Cu3HgC (Pm-3m) by DFT-PBE => lowest q = 0 optical phonon frequency ν_opt (minus sign if imaginary) 88.90 cm⁻¹
Li3PS4 (I-42m), -2% uniaxial strain along [110] by HSE06@PBE => calculated bandgap 3.99 eV
AuO2 (Fd-3m) by DFT-PBEsol (remark: doubtful: it includes the strain energy of another functional's geometry) => total energy with respect to the Cmcm structure 64.77 meV per atom
SrPbNb2O6 (P4/mmm), +1% biaxial strain in the (001) plane by optB88-vdW => average volume per atom 13.7 Å³/atom
Ca2Br3Cl (Pm), -1.2% uniaxial strain along [001] by DFT-PBEsol => average volume per atom 30.7 Å³/atom
lutetium tritelluride, nanosheet by DFT-HSE06 => calculated bandgap 0.00 eV
Zr4Co7Ge6 (Im-3m) by MACE-MPA-0 (machine-learned potential) => formation enthalpy -0.60 eV atom⁻¹
titanium orthosilicate (F-43m) by B3LYP => calculated minimum direct band gap 6.135 eV
TaMo3CN (Cm), +2.25% biaxial strain in the (001) plane by DFT-PBEsol => DOS within ~0.2 eV of E_F 0.593 states/eV per atom, energy relative to the unstrained structure 16.26 meV per atom, direction-averaged in-plane stress σ_ip (positive for tension) 8.979 GPa
Mg3Cu2O4Cl2 (I4/mmm), at 3 GPa by DFT-PBEsol => average volume per atom 11.9 Å³/atom
Ga3Al2N5 (R3m), +1.5% biaxial strain in the (0001) plane by BLYP+D3(BJ) => hole eff. mass (directional harmonic avg.) 0.572 m_e
CaZn3O4 (I-42m) by PBE+D4 => electron effective mass 0.26 m_e
CoNiB (Fmmm), -2.4% biaxial strain in the (100) plane by DFT-PBEsol => calculated bandgap 0.00 eV
MoHf2C3 (P6_3mc), +4.5% uniaxial strain along [11-20] by DFT-r2SCAN => DOS within ~0.4 eV of E_F 0.613 states/eV per atom
antifluorite Mg2Sn (Fm-3m) by CHGNet 0.3.0 (machine-learned potential) => average volume per atom 26.4 Å³/atom; vs observed: volume 25.73 Å³/atom (diffraction)
TiCr2NbO8 (Cmmm) by DFT-r2SCAN => average volume per atom 10.4 Å³/atom
zirconium nitride (P6_3/mmc), -1.6% biaxial strain in the (0001) plane by DFT-r2SCAN => DOS within ~0.2 eV of E_F 0.277 states/eV per atom, energy relative to the unstrained structure 12.35 meV per atom, direction-averaged in-plane stress σ_ip (positive for tension) -9.970 GPa
WMoSi4 (P4/mmm), +2% uniaxial strain along [110] by DFT-PBE => DOS within ~0.2 eV of E_F 0.091 states/eV per atom, energy relative to the unstrained structure 7.100 meV per atom, uniaxial tensile stress (negative in compression) 8.151 GPa
SnSi3O8 (P3m1) by DFT-PBE => hole eff. mass (directional harmonic avg.) 2.176 m_e
Al3PAsSb (P3m1), at 4 GPa by HSE06@PBE => calculated minimum direct band gap 1.409 eV
FeIr3Sn4 (R3) by RPBE (remark: not the ground state) => calculated bandgap 0.00 eV
Ba2TiSnO6 (P4/mmm) by DFT-HSE06 => calculated minimum direct band gap 4.004 eV
YNi5 (P6/mmm) by DFT-PBEsol => formation enthalpy -0.33 eV atom⁻¹; vs observed: formation enthalpy -204.6 kJ/mol (298 K, experimental value quoted from Pasturel et al.)
Pd6Ge2Si (P-6), +0.5% biaxial strain in the (0001) plane by DFT-PBEsol => average volume per atom 14.5 Å³/atom
sphalerite zinc telluride, +1.6% biaxial strain in the (001) plane, other dimensions held by DFT-PBEsol => average nearest-neighbor distance 2.656 Å, shortest Zn–X distance (X in the first shell) 2.656 Å, maximum first-shell bond length around zinc 2.656 Å
Zr3Si3N8 (P-6) by PET-OMAD-S (machine-learned potential) (remark: without LO-TO splitting) => highest phonon wavenumber at q = 0 (without LO–TO splitting) 942 cm⁻¹
Sm2Co2In (Pbam) by DFT-PBE => unit cell dimension a 7.214 Å, b-axis lattice constant 7.258 Å, c lattice constant 4.021 Å
GaAl2Sb3 (P3m1), +1.2% uniaxial strain along [0001] by PET-OMAD-S (machine-learned potential) => average volume per atom 29.1 Å³/atom
Pb2NCl (R-3m) by PET-OMAD-S (machine-learned potential) => C44 31.06 GPa, Poisson's ratio from the Hill-averaged bulk and shear moduli 0.328, speed of sound (longitudinal, polycrystalline) 3.170 km s⁻¹, aggregate shear-wave velocity V_S 1.606 km s⁻¹, Debye temperature from elastic constants 191.1 K
Ba3BPO3 (P6_3/mmc) by r²SCAN+rVV10 => K_0 51 GPa
ScGaN2 (P3m1), at 5 GPa by DFT-PBEsol => calculated bandgap 2.27 eV
SrAl2ZrO6 (P4/mmm) by DFT-PBEsol => average volume per atom 9.9 Å³/atom